NaTlIn₂I₄ (P2/m, no. 10) | r2SCAN+rVV10 shifted to the HSE06 gap | static index of refraction (electronic only): 2.41 | ε_inf: 5.81 | index of refraction at 589 nm: 2.71 | long-wavelength refractive-index anisotropy: 0.031 | birefringence Δn at 589 nm: 0.037 | direct-transition absorption onset at α = 1 × 10⁴ cm⁻¹: 2.13 eV
C₁₂H₁₀CdCl₂N₆S₂ (P2/c, no. 13) | r2SCAN+rVV10 | main component Vzz of the EFG tensor at Cl: -5.91 ×10²¹ V/m² | asymmetry parameter η of the Cl EFG tensor: 0.15 | magnitude of the Cl quadrupole coupling constant: 11.7 MHz | highest Cl NQR frequency: 5.86 MHz
LaAgSn2Se4 (P2/m) | r2SCAN+rVV10 | heat of formation: -0.9 eV per atom
MnPd₄Zn₃ (Pmmm, no. 47) | r²SCAN (remark: metallic, and in good metals electrons carry most of the heat) | bulk modulus divided by modulus of rigidity: 2.67 | longitudinal elastic wave velocity (vl): 4.84 km s⁻¹ | sound velocity vT (shear mode): 2.42 km s⁻¹ | mean sound speed: 2.71 km s⁻¹ | Debye characteristic temperature: 334 K | κ_min: 0.92 W m-1 K-1
Ca₂Fe₃O₈ (P1̄, no. 2) | r2SCAN+U | heat of formation: -2.0 eV per atom
Li₂CeAcSe₄ (P2/m, no. 10) | r2SCAN+rVV10 | E_hull: 66 meV atom⁻¹ | cohesive energy: 4.69 eV per atom | ρ_calc: 5.50 g/cm3 | E_form (SOC): -1.911 eV per atom
SrCaNi₄ (F4̄3m, no. 216) | r²SCAN | Curie temperature TC: 61 K | mean-field ordering temperature: 67 K | θCW: 67 K | bandwidth of spin-wave excitations: 270 meV
V₅Mo₂Cr₂ (P1̄, no. 2) | r²SCAN | average partial charge on vanadium by Bader partitioning: 0.33 e | average partial charge on molybdenum by Bader partitioning: -0.60 e | average partial charge on chromium by Bader partitioning: -0.24 e
CsRb₂Ca₂Cl₇ (I4/mmm, no. 139) | r2SCAN+rVV10 | average Bader volume of Cs: 38.4 Å^3 | average Bader volume of Rb: 30.2 Å^3 | average Bader volume of Ca: 12.4 Å^3 | average Bader volume of Cl: 35.4 Å^3
Ca3Ni7Al2 (R-3m) | r²SCAN | minimum Ni–Al interatomic distance: 2.40 Å | shortest Ni–Ni bond length: 2.48 Å | minimum Ca–Ni interatomic distance: 2.93 Å | minimum Ca–Al interatomic distance: 2.98 Å
Ba₆Ca₆Mg(CO₃)₁₃ (R3, no. 146) | r²SCAN | mean atomic volume: 13 Å3/atom
Na₁₀O₃Br₄ (I4/mmm, no. 139) | r²SCAN | average partial charge on sodium by Bader partitioning: 0.85 e | average partial charge on oxygen by Bader partitioning: -1.61 e | average partial charge on bromine by Bader partitioning: -0.91 e
Pd3Bi (Pmmn) | r²SCAN | shortest Pd–Pd bond length: 2.86 Å | minimum Pd–Bi interatomic distance: 2.87 Å
Sc₅Mg₂Hf (I4/mmm, no. 139) | r²SCAN | main component Vzz of the EFG tensor at Mg: -0.44 ×10²¹ V/m² | asymmetry parameter η of the Mg EFG tensor: 0.00 | magnitude of the Mg quadrupole coupling constant: 2.14 MHz | highest Mg NQR frequency: 0.641 MHz | main component Vzz of the EFG tensor at Hf: 4.59 ×10²¹ V/m² | asymmetry parameter η of the Hf EFG tensor: 0.00
Y₈PtTe₄Se₃ (R3̄m, no. 166) | r2SCAN+rVV10 | (ρλ)_max (worst transport axis): 42.0 ×10⁻¹⁶ Ω m²
CeSi₂ (I4₁/amd, no. 141) | r²SCAN | reflectance (λ = 450 nm): 54 % | reflectance (λ = 550 nm): 52 % | reflectance (λ = 633 nm): 55 % | reflectance (λ = 650 nm): 55 %
Ti₄CuN₂ (Cmcm, no. 63) | r²SCAN | CIELAB lightness L*: 77 | CIELAB a* (+ red, − green): 1 | CIELAB yellow-blue coordinate b*: 5 | chroma (C*ab): 5
MgFeRhPd (F4̄3m, no. 216) | r²SCAN | absorption cross section per unit volume of a small sphere in water from 400 to 700 nm: 13 μm²/μm³ | absorption cross section per unit volume of a small sphere in water from 700 to 1350 nm: 5.4 μm²/μm³
BaO (P63/m) | r2SCAN+rVV10 | bulk modulus B: 37 GPa [measured: BaO (Fm-3m): bulk modulus = 72 GPa (powder)]
Sc₃Ru₃AlGe₂ (P6̄2m, no. 189) | r²SCAN | CIELAB lightness L*: 76 | CIELAB a* (+ red, − green): 3 | CIELAB yellow-blue coordinate b*: 2 | chroma (C*ab): 3
MgHf2Ti2 (Cmmm) | r²SCAN | DOS at the Fermi level (SOC included): 0.86 per eV per atom | binding energy per atom relative to free atoms (SOC included): 4.54 eV per atom
YMg₃Rh (P2₁/m, no. 11) | r²SCAN | stiffness coefficient c11: 113 GPa | stiffness coefficient c12: 34.3 GPa | stiffness coefficient c13: 32.3 GPa | stiffness coefficient c22: 102 GPa | stiffness coefficient c23: 25.5 GPa | stiffness coefficient c33: 105 GPa
NaGdSiS₄ (P2₁, no. 4) | r²SCAN | net magnetic moment μ: 0.0 μB per atom
Li2CuSn (F-43m) | r²SCAN | Cu 3d partial density of states at the Fermi level per eV per Cu atom: 0.12 | Sn 5s partial density of states at the Fermi level per eV per Sn atom: 0.026 | Sn 5p partial density of states at the Fermi level per eV per Sn atom: 0.69